crystal & space group & system & observed & method & remark & result \\
\hline
BeZn4SeTe4 & Imm2 & +1.5% biaxial strain in the (001) plane & - & r²SCAN & - & lattice constant a 4.254 Å; lattice constant b 21.41 Å; lattice constant c 5.811 Å; density 5.396 g/cm³; mean distance to the nearest neighbour 2.522 Å; shortest distance from Te to its first shell of neighbours 2.458 Å \\
magnesium boron nitride & P4/mmm, no. 123 & +2% uniaxial deformation along [001] & Mg3BN3 (hexagonal, Mg3BN3(I), low-pressure phase, P63/mmc): density 2.4 g/cm³ (calculated from lattice parameters) & r²SCAN & - & lattice constant a 3.067 Å; lattice constant c 8.004 Å; density 2.773 g/cm³; mean distance to the nearest neighbour 1.766 Å; shortest distance from B to its first shell of neighbours 1.344 Å; longest distance from B to its first shell of neighbours 1.344 Å \\
Al$_2$NP & Pmc2$_1$, no. 26 & - & - & r²SCAN & - & lattice constant a 3.467 Å; lattice constant b 6.040 Å; lattice constant c 5.618 Å; density 2.793 g/cm³; mean distance to the nearest neighbour 2.025 Å \\
MoTiSiGe$_3$ & C2, no. 5 & (010)-plane biaxial strain: -0.75% & - & r²SCAN & - & lattice constant a 4.806 Å; lattice constant b 8.684 Å; lattice constant c 4.920 Å; density 7.223 g/cm³; mean distance to the nearest neighbour 2.542 Å; shortest distance from Si to its first shell of neighbours 2.513 Å \\
NiIr$_3$Co$_4$ & C222, no. 21 & - & - & r²SCAN & - & lattice constant a 5.199 Å; lattice constant b 7.316 Å; lattice constant c 5.171 Å; density 14.71 g/cm³; mean distance to the nearest neighbour 2.553 Å \\
Cu$_2$CdSnS$_2$Se$_2$ & Fmm2, no. 42 & - & - & r²SCAN & - & lattice constant a 8.071 Å; lattice constant b 8.078 Å; lattice constant c 11.20 Å; density 5.281 g/cm³; mean distance to the nearest neighbour 2.387 Å \\
Nb$_4$W & I4/m, no. 87 & - & - & GGA-PBEsol & - & lattice constant a 7.273 Å; lattice constant c 3.227 Å; density 10.81 g/cm³; mean distance to the nearest neighbour 2.783 Å; shortest distance from Nb to its first shell of neighbours 2.783 Å; longest distance from Nb to its first shell of neighbours 3.299 Å \\
Ba2LaRuO6 & #148 & - & - & GGA-PBEsol & not the ground state & lattice constant a 6.049 Å; lattice constant c 14.50 Å; density 6.620 g/cm³; mean distance to the nearest neighbour 2.147 Å \\
Mg$_2$Ni$_3$Si Laves phase & - & - & a = 5.004, c = 11.089 Å & r²SCAN & - & lattice constant a 4.947 Å; lattice constant c 10.96 Å; density 5.422 g/cm³; mean distance to the nearest neighbour 2.442 Å \\
tetragonal silicon disulfide & I$\bar{4}$2d, no. 122 & (110)-plane biaxial strain: +0.8% & unstrained SiS2 (I-42d): a = 5.42, c = 8.718 Å (diffraction); unstrained SiS2 (orthorhombic, Ibam): density 2.02 g/cm³ & r²SCAN & - & lattice constant a 5.547 Å; lattice constant c 8.764 Å; density 2.271 g/cm³; mean distance to the nearest neighbour 2.137 Å; shortest distance from S to its first shell of neighbours 2.137 Å; longest distance from S to its first shell of neighbours 2.138 Å \\
InGa$_2$Te$_2$Se & Cm, no. 8 & (001)-plane biaxial strain: -1.5% & - & r²SCAN+D3(BJ) & - & lattice constant a 17.18 Å; lattice constant b 4.009 Å; lattice constant c 11.19 Å; density 5.388 g/cm³; mean distance to the nearest neighbour 2.558 Å; shortest distance from Se to its first shell of neighbours 2.459 Å \\
Ba$_2$Br$_5$ & Ibam, no. 72 & (001)-plane biaxial strain: -1.5% & - & r²SCAN & - & lattice constant a 8.533 Å; lattice constant b 16.77 Å; lattice constant c 6.338 Å; density 4.938 g/cm³; mean distance to the nearest neighbour 3.220 Å; shortest distance from Br to its first shell of neighbours 3.169 Å \\
Ba$_6$Sr$_2$MgCa$_3$ & Imm2, no. 44 & +0.75% uniaxial deformation along [100] & - & r²SCAN & - & lattice constant a 6.690 Å; lattice constant b 20.12 Å; lattice constant c 9.426 Å; density 2.994 g/cm³; mean distance to the nearest neighbour 3.958 Å; shortest distance from Mg to its first shell of neighbours 3.812 Å \\
Pb$_3$STe$_2$ & P$\bar{3}$m1, no. 164 & - & - & HSE & - & lattice constant a 7.750 Å; lattice constant b 4.475 Å; lattice constant c 10.97 Å; density 7.936 g/cm³; mean distance to the nearest neighbour 3.132 Å; mean distance from S to its 6 nearest neighbours 3.032 Å \\
In$_2$AlGaSe$_6$ & P1, no. 1 & at 2 GPa & - & r²SCAN & - & lattice constant a 6.726 Å; lattice constant b 6.778 Å; lattice constant c 6.857 Å; density 5.092 g/cm³; mean distance to the nearest neighbour 2.400 Å; shortest distance from Al to its first shell of neighbours 2.311 Å \\
Sc$_3$AsS$_2$Se$_4$ & Cm, no. 8 & +1.5% uniaxial deformation along [010] & - & r²SCAN+D3(BJ) & - & lattice constant a 18.54 Å; lattice constant b 3.800 Å; lattice constant c 6.535 Å; density 4.286 g/cm³; mean distance to the nearest neighbour 2.541 Å; shortest distance from As to its first shell of neighbours 2.412 Å \\
InGa$_2$BAs$_4$ & Pm, no. 6 & - & - & r²SCAN & - & lattice constant a 6.843 Å; lattice constant b 3.918 Å; lattice constant c 6.907 Å; density 5.402 g/cm³; mean distance to the nearest neighbour 2.301 Å; β of the conventional cell 110.3 ° \\
niobium & Fd$\bar{3}$m, no. 227 & - & Nb (Im-3m): density 8.58 g/cm³ (298 K, from structural data) & r²SCAN & - & lattice constant a 7.662 Å; density 8.233 g/cm³; mean distance to the nearest neighbour 2.865 Å \\
Ga$_4$AlP$_4$As & Imm2, no. 44 & (010)-plane biaxial strain: -0.8% & - & r²SCAN & - & lattice constant a 3.859 Å; lattice constant b 3.907 Å; lattice constant c 27.26 Å; density 4.078 g/cm³; mean distance to the nearest neighbour 2.363 Å; shortest distance from Ga to its first shell of neighbours 2.355 Å \\
Ti$_2$TaMo$_3$ & Cmmm, no. 65 & - & - & r²SCAN & - & lattice constant a 4.526 Å; lattice constant b 13.38 Å; lattice constant c 3.179 Å; density 9.735 g/cm³; mean distance to the nearest neighbour 2.722 Å \\
FeNi$_2$HgN & P4/mmm, no. 123 & - & - & r²SCAN & - & lattice constant a 3.922 Å; lattice constant c 3.794 Å; density 11.04 g/cm³; mean distance to the nearest neighbour 2.089 Å; mean distance from Hg to its 12 nearest neighbours 2.743 Å \\
sulfur mononitride & P2$_1$/c, no. 14 & at 3 GPa & NS (P21/c): a = 4.153, b = 4.439, c = 7.637 Å (295 K, on the paper's own axes) & HSE06+D3 & doubtful: a label or description may not fit the structure that was computed & lattice constant a 4.297 Å; lattice constant b 4.504 Å; lattice constant c 6.749 Å \\
rock salt barium telluride & - & at 1 GPa & BaTe (Fm-3m) at ambient pressure: density 5.13 g/cm³ (298 K); BaTe (cF8, Fm-3m) at ambient pressure: a = 7 Å & GGA-PBEsol & - & lattice constant a 6.886 Å; density 5.389 g/cm³; mean distance to the nearest neighbour 3.443 Å; shortest distance from Ba to its first shell of neighbours 3.443 Å; longest distance from Ba to its first shell of neighbours 3.443 Å; change in volume -2.879 % \\
SrMg$_2$Bi$_2$ & I4/mmm, no. 139 & (001)-plane biaxial strain: +1% & - & HSE & - & lattice constant a 4.607 Å; lattice constant c 14.83 Å; density 5.845 g/cm³; mean distance to the nearest neighbour 3.118 Å; shortest distance from Sr to its first shell of neighbours 3.746 Å; longest distance from Sr to its first shell of neighbours 3.746 Å \\